PBEsol run on monoclinic Ga2Cu2Se3Te (C2) finished: bulk modulus = 67 GPa
r2SCAN run on cubic HfCa6Se8 (Fm-3m) finished: bulk modulus = 46 GPa
PBEsol run on monoclinic Ni2Pt4Co3 (C2/m) finished: bulk modulus = 252 GPa
MACE-MPA-0 (machine-learned potential) run on monoclinic Cd2Mg2Se3Te (C2) finished: bulk modulus = 40 GPa
PBEsol run on monoclinic La6As2S (C2/m) finished: bulk modulus = 49 GPa
PET-OMat-S (machine-learned potential) run on trigonal SnInBaH (P3m1) finished: bulk modulus = 32 GPa
GFN1-xTB (tight binding) run on tetragonal Al4NPAs2 (I-42m) finished: bulk modulus = 73 GPa
r2SCAN+D3(BJ) run on In2TeSe (P2/m) finished: bulk modulus = 23 GPa
PBEsol run on V4WRu (Cmmm) finished: bulk modulus = 248 GPa
PBEsol run on rhombohedral SrLi2Na2P2 (R-3m) finished: bulk modulus = 37 GPa
SevenNet-0 (machine-learned potential) run on orthorhombic MgBeGe2N4 (Ama2) finished: bulk modulus = 163 GPa
MACE-MPA-0 (machine-learned potential) run on NiPdAu4Sn8 (C2/m) finished: bulk modulus = 73 GPa
r2SCAN run on orthorhombic RhMnP (Pnma) finished: bulk modulus = 155 GPa [measured: RhMnP (P-62m): bulk modulus = 213.5 GPa (high-pressure X-ray diffraction)]
MACE-MPA-0+D3(BJ) (machine-learned potential) run on Mg3HgO2S2 (C2) finished: bulk modulus = 78 GPa
MACE-MPA-0 (machine-learned potential) run on Ti5Cu3 (Im-3m) finished: bulk modulus = 113 GPa
EAM (force field) run on monoclinic Au6PdMg2 (C2/m) finished: bulk modulus = 115 GPa